DFT results

As measured, SrTiO3 (Pm-3m) has a band gap of 3.2 eV (powder, photoelectrochemical photocurrent spectrum). Calculations on cubic STO (#221) with PBE yield a calculated band gap E_g of 1.84 eV.
With PBEsol, we obtain for Ba2TiSnO6 (Amm2) (+0.8% uniaxial strain along [100]) a conduction-band effective mass of 0.39 m₀.
With PBEsol, we obtain for orthorhombic platinum silicide (#62) (-2.25% biaxial strain in the (010) plane, other dimensions held) a N(E) within ~0.2 eV of E_F of 0.216 states/eV per atom, a ΔE vs. the undeformed cell of 21.60 meV per atom and a mean in-plane normal stress in the tension-positive convention of -10.95 GPa.
Calculations on NbSe₂Te₂W (#156) with PBE+D3(BJ) yield an E_form of -0.44 eV/atom.
When AlAs (F-43m) is measured, the smallest direct gap is 3.1 eV. Calculations on aluminum arsenide with PBEsol yield a calculated E_g^dir of 1.883 eV.
With PBE, we obtain for RbLiPb2Cl6 (P4/mmm) (at 3 GPa) an a-axis lattice constant of 5.432 Å, a unit-cell parameter c of 11.04 Å, a density of 3.670 g cm⁻³, an average nearest-neighbour interatomic distance of 2.928 Å and an average nearest-neighbor distance at the 12-coordinate Rb site of 4.078 Å.
With PBEsol, we obtain for BaAl2SnO6 (P4/mmm) (remark: doubtful) a N(E) within ~0.2 eV of E_F of 0.156 states/eV per atom.
With PBEsol, we obtain for LiNaNb₂O₆ (#146) an average volume per atom of 11.9 Å^3/atom.
Calculations on Ge₃Se₂SnTe₂ (#12) with r2SCAN (remark: doubtful: the gap is so narrow that the bands may be crossed or inverted) yield a calculated E_g^dir of 0.126 eV.
Calculations on lithium tantalate (#15) with PBE yield an average nearest-neighbor distance at the 6-coordinate Ta site of 2.002 Å.
Calculations on InS (R3m) with LDA yield a wavenumber of the lowest-lying optical phonon at the Brillouin zone centre (negative if imaginary) of 47.00 cm⁻¹.
Calculations on cupric oxide (#131) (+1.5% uniaxial strain along [001]) with PBEsol yield a N(E) within ~0.2 eV of E_F of 0.574 states/eV per atom and a ⟨v_F⟩ of 2.881 10⁵ m/s.
Calculations on ordered TiGa₀.₅Al₀.₅ (#123) (+0.75% biaxial strain in the (001) plane) with PBEsol yield an average volume per atom of 15.6 Å^3/atom.
Calculations on Al₃Ir (#194) with PBE yield an average volume per atom of 14.6 Å^3/atom.
With SevenNet-0 (machine-learned potential), we obtain for CoFe₂Ni₅ (#47) an average volume per atom of 11.1 Å^3/atom.
In the lab, NiSi (Pnma) shows a formation enthalpy of -89.6 kJ/mol (298 K). Calculations on B20 nickel monosilicide with r2SCAN (remark: doubtful: it includes the strain energy of another functional's geometry) yield an E_form of -0.35 eV/atom.
Calculations on ordered Ge₀.₅Sn₀.₅O₂ (#115) with PBEsol (remark: doubtful) yield a mean electronic dielectric constant ε_∞ of 6.007.
With PBE, we obtain for BiLiO₆Ti₂ (#146) (+2% biaxial strain in the (0001) plane, other dimensions held) (remark: doubtful) a conduction-band effective mass of 1.05 m₀.
Calculations on Bi₂CdCu₂O₈Sr₂ (#139) with LDA (VWN) (remark: doubtful) yield a N(E) within ~0.4 eV of E_F of 0.170 states/eV per atom.
Calculations on In3P2As (P3m1) with PBEsol+D3(BJ) yield an average volume per atom of 25.4 Å^3/atom.
As measured, unstrained InSb (zincblende, F-43m) has a band gap of 0.17 eV (300 K). Calculations on indium antimonide (-2% biaxial strain in the (111) plane) with mBJ yield a calculated E_g^dir of 0.168 eV.
With PBE+SOC, we obtain for D019 Mg₀.₇₅Cd₀.₂₅ a calculated band gap E_g of 0.00 eV.
Calculations on DyNi2Al3 (P6/mmm) with PBE yield an E_form of -0.66 eV/atom.
With PBEsol, we obtain for beta-sodium disulfide (#194) (+1% biaxial strain in the (0001) plane, other dimensions held) a ΔE vs. the undeformed cell of 0.564 meV per atom and a mean in-plane normal stress in the tension-positive convention of 0.769 GPa.
With GW (G0W0 from PBEsol), we obtain for ordered Ge₀.₅Si₀.₅O₂ (#65) (+2% biaxial strain in the (001) plane) a calculated E_g^dir of 5.265 eV.
With LDA, we obtain for B₄CoFe₃ (#20) a total magnetic moment per atom of 0.54 Bohr magnetons per atom.
Calculations on ReSTe (#164) with LDA (remark: doubtful: it includes the strain energy of another functional's geometry) yield an E_form of -0.07 eV/atom.
As measured, unstrained SiO2 (P3121) has a volume of 12.56 Å³/atom (diffraction). With non-SCC DFTB (tight binding), we obtain for silica (#119) (-0.75% biaxial strain in the (100) plane) an average volume per atom of 19.7 Å^3/atom.
With PBEsol, we obtain for Co2Ag3Cu (P2/m) a minimum distance from Ag to its nearest neighbors of 2.628 Å and a longest Ag–X distance (X = first-shell neighbor) of 2.822 Å.
Calculations on AgPd (#6) with RPBE yield an average volume per atom of 17.1 Å^3/atom.
With PBEsol, we obtain for CGeSi₂ (#8) (-1% biaxial strain in the (001) plane) a N(E) within ~0.4 eV of E_F of 0.145 states/eV per atom, a ΔE vs. the undeformed cell of 2.382 meV per atom and a mean in-plane normal stress in the tension-positive convention of -2.295 GPa.
Calculations on RbInH4 (I-4m2) with PBE+D3 yield a conduction-band effective mass of 0.41 m₀.